compound	symmetry	case	functional	remark	top zone-centre optical mode [cm-1]	experimental value
InAgLi2Cl6	R3	-	DFT (PBEsol)	without LO-TO splitting	277	-
TiZrBa2N4	P4mm	-	HSE06 hybrid DFT	without LO-TO splitting	808	-
GeSiCSn	R3m	-	HSE06 hybrid DFT	without LO-TO splitting	736	-
Al2GaAs2Sb	Imm2	-	DFT (PBEsol)	without LO-TO splitting	347	-
InScSe2	P63/mmc	lattice fixed to that of ScInS2	HSE06 hybrid DFT	without LO-TO splitting	332	-
anti-NiAs-type NbN	-	uniaxial [0001] strain of -1.6%	SevenNet-l3i5 (machine-learned potential)	without LO-TO splitting	612	-
Zn2Pt2Rh2MoNb	C222	-	r2SCAN meta-GGA	without LO-TO splitting	252	-
Ga2Al2PAs3	Cm	-	r2SCAN meta-GGA	without LO-TO splitting	409	-
SrMgAg2Zn2	P-3m1	-	r2SCAN meta-GGA	without LO-TO splitting	211	-
LiNbO3-type MgTiO3	R3c	-1.5% uniaxial strain along [0001]	DFT (PBEsol)	without LO-TO splitting	784	unstrained MgTiO3 (R-3): highest zone-centre phonon 714 cm⁻¹ (powder, 293 K, Raman spectroscopy)
Pb2S3	R-3m	on the lattice of Sn2S3	rVV10	without LO-TO splitting	239	-
GaAu2Ni	Pmmm	-	r2SCAN meta-GGA	without LO-TO splitting	181	-
In2Te	Cmcm	biaxial ε∥ = -1%, (100) plane	PET-OMAD-S (machine-learned potential)	without LO-TO splitting	121	-
LiScPtSi	F-43m	-	DFT (PBEsol)	without LO-TO splitting	406	-
Ga2Se3	I41md	-	r2SCAN meta-GGA	without LO-TO splitting	304	-
ZnHg2Se3	P3m1	P = 4 GPa	r2SCAN meta-GGA	without LO-TO splitting	234	-
ordered ZnSe0.2Te0.8	R3m	-	r2SCAN meta-GGA	without LO-TO splitting	221	-
MoTiS3Se	P3m1	uniaxial [11-20] strain of +1.5%	r2SCAN+D3(BJ)	without LO-TO splitting	424	-
B2AsN	P-4m2	P = 8 GPa	SG4	without LO-TO splitting	857	-
NbLi3O4	I4/mmm	P = 3 GPa	r2SCAN meta-GGA	without LO-TO splitting	704	-
SrPtAs2O8	C2/m	on the lattice of BaPtAs2O8	r2SCAN meta-GGA	without LO-TO splitting	908	-
TiWCoCu	Pmmm	+1% uniaxial strain along [001]	HSE06 hybrid DFT	without LO-TO splitting	344	-
CdBaF4	Cmcm	-	PET-MAD-S 1.6 (machine-learned potential)	without LO-TO splitting	551	-
ZrO2	C2/m	-	DFT (PBEsol)	without LO-TO splitting	759	ZrO2 (monoclinic, P21/c): highest zone-centre phonon 753 cm⁻¹ (powder, Raman spectroscopy)
SnO2	I4/m	lattice fixed to that of PbO2	r2SCAN meta-GGA	without LO-TO splitting	607	unstrained SnO2 (rutile, P42/mnm): highest zone-centre phonon 779.5 cm⁻¹ (powder, 80 K, Raman spectroscopy)
SiGe4C	P3m1	-	DFT (PBEsol)	without LO-TO splitting	633	-
Ta4CO	C2/m	-	r2SCAN meta-GGA	without LO-TO splitting	653	-
BaNa2O2	P-3m1	-	vdW-DF-cx	without LO-TO splitting	378	-
AuBa4LiC2O10	I-42m	-	DFT (PBEsol)	without LO-TO splitting	1416	-
BiSe2	Ibam	-	PET-OMat-S (machine-learned potential)	doubtful; without LO-TO splitting	140	-
Sr2Ag2Al	Immm	-	MACE-MPA-0 (machine-learned potential)	without LO-TO splitting	203	-
Zn5S4Se	I-4	-	r2SCAN meta-GGA	without LO-TO splitting	333	-